DFT results

trigonal GaNO4 [P3121] by DFT (LDA) → density 4.256 g/cm³, mean distance to the nearest neighbour 1.447 Å, lattice constant a 4.342 Å, lattice constant c 10.59 Å, mean distance from the N site to its 4 nearest neighbours 1.367 Å
α-As by PET-OMAD-S (machine-learned potential) → volume 20.7 Å³/atom; vs experiment: volume = 21.33 Å³/atom (78 K, diffraction)
AlSc2N3 [P-3m1] by MACE-MPA-0 (machine-learned potential) → elastic constant C44 133.9 GPa, Poisson's ratio (Hill average) 0.227, longitudinal speed of sound in a polycrystal 9.824 km/s, transverse speed of sound in a polycrystal 5.837 km/s, elastic Debye temperature 878.6 K
monoclinic Lu4O3Se3 [Cm] by revPBE+D3(BJ) → mean electron effective mass 0.66 m_e
trigonal Al2AsSb [P3m1] by PET-OMat-S (machine-learned potential) → bulk modulus 56 GPa
HfZrGe2O8 [P-4m2] by DFT-PBE → hole mass (harmonic mean over directions) 1.652 m_e
monoclinic Ru5Hf2N7 [C2/m] by DFT-PBE → lattice constant a 9.520 Å, lattice constant b 3.208 Å, lattice constant c 9.549 Å, density 11.02 g/cm³, mean distance to the nearest neighbour 2.120 Å, β of the conventional cell 96.83 °
trigonal Al3NiRuIr [P3m1] by MACE-MPA-0 (machine-learned potential) → elastic constant C44 75.76 GPa, Poisson's ratio (Hill average) 0.310, longitudinal speed of sound in a polycrystal 6.016 km/s, transverse speed of sound in a polycrystal 3.157 km/s, elastic Debye temperature 444.9 K
hexagonal ReTaSe4 [P-6m2] by DFT-PBEsol → density of states within about 0.2 eV of the Fermi level 0.772 states/eV per atom
trigonal NbTaC2 [P3m1] by LAK → density of states within about 0.4 eV of the Fermi level 0.355 states/eV per atom
TiCo6Ge6 [P6/mmm], -4.5% biaxial strain in the (0001) plane by DFT (LDA) → density of states within about 0.4 eV of the Fermi level 0.761 states/eV per atom, energy relative to the unstrained cell 68.92 meV/atom, mean in-plane stress, positive in tension -21.91 GPa
monoclinic SnHfO4 [P2/c] by DFT-PBEsol → mean distance from the Sn site to its 7 nearest neighbours 2.245 Å
In6TeSSe4, two-dimensional structure, in-plane uniaxial ε = +3.2%, ⊥ shortest lattice translation by DFT (r2SCAN) (remark: doubtful) → electron affinity 4.34 eV
orthorhombic Ni7Ca3Si4 [Pnnm] by DFT-PBE → volume 15.0 Å³/atom
trigonal Mo2S2SeTe [P3m1], -0.5% biaxial strain parallel to (0001) by DFT (LDA) → energy relative to the unstrained cell 0.803 meV/atom, mean in-plane stress, positive in tension -1.298 GPa
rhombohedral Al3InO6 [R3] by DFT-PBEsol → hole mass (harmonic mean over directions) 2.101 m_e
c-TiS2, at a pressure of 6 GPa by PET-OMAD-S (machine-learned potential) → lowest optical phonon at the zone centre (negative if imaginary) 110.0 cm⁻¹
fluorite CdF2 [Fm-3m] by DFT-PBE → static dielectric constant 9.5; vs experiment: static permittivity = 8.3 (fluorite)
Al3GaP4 [P-43m] by DFT-PBE → density 2.731 g/cm³, mean distance to the nearest neighbour 2.383 Å, lattice constant a 5.506 Å, mean distance from the Al site to its 4 nearest neighbours 2.382 Å
tetragonal La2Na2Si3O10 [I4/mmm] by B3LYP → calculated band gap 4.83 eV
trigonal Ta5HfC6 [P-3m1], ε_[0001] = -1.2%, uniaxial by PET-OMat-S (machine-learned potential) → energy relative to the unstrained cell 1.905 meV/atom, uniaxial stress, positive in tension -4.541 GPa
rhombohedral HgCdSeTe [R3m] by Stillinger-Weber (force field) (remark: without LO-TO splitting) → highest zone-center phonon frequency 240 cm-1
GeSi4C5 [R3m] by PET-OMat-S (machine-learned potential) → elastic constant C44 150.1 GPa, Poisson's ratio (Hill average) 0.161, Vickers hardness (empirical estimate) 26.37 GPa, longitudinal speed of sound in a polycrystal 10.72 km/s, transverse speed of sound in a polycrystal 6.812 km/s, elastic Debye temperature 1008 K
KScZr2O6 [Amm2] by DFT (r2SCAN) → volume 14.1 Å³/atom